DFT results

orthorhombic BeSiN2 (Pna21) by AM05 → E_f -1.2 eV atom⁻¹
trigonal Ba3MgTa2O9 (P-3m1) by BEEF-vdW → E_f -3.1 eV atom⁻¹
orthorhombic K4Nb6O17 (Pna2_1), r²SCAN-relaxed geometry by HSE06 with spin-orbit coupling → theoretical energy band gap 4.3 eV; vs experiment: band gap 3.4 eV (layered structure)
CsInTe2 (C2/c) by HSEsol → length of lattice vector a 12.363 Å, b 12.363 Å, c lattice constant 18.025 Å, unit cell parameter beta 99.83 deg
cubic Laves phase GdIr2 by BLYP → average volume per atom 19 Å³/atom; vs experiment: volume 17.93 Å³/atom (diffraction)
rock salt CrN by r2SCAN0 → theoretical min. direct gap 2.90 eV
monoclinic InCl3 (C2/m) by optB86b-vdW → length of lattice vector a 6.434 Å, b 11.132 Å, c lattice constant 6.295 Å, unit cell parameter beta 109.54 deg; vs experiment: a = 6.415, b = 11.09, c = 6.292 Å (229.99 K, X-ray diffraction, on the paper's own axes)
smithsonite (ZnCO3) (R-3c) by r2SCAN0 → length of lattice vector a 4.622 Å, c lattice constant 14.922 Å; vs experiment: a = 4.653, c = 15.025 Å (calcite type (smithsonite), 299 K, X-ray diffraction)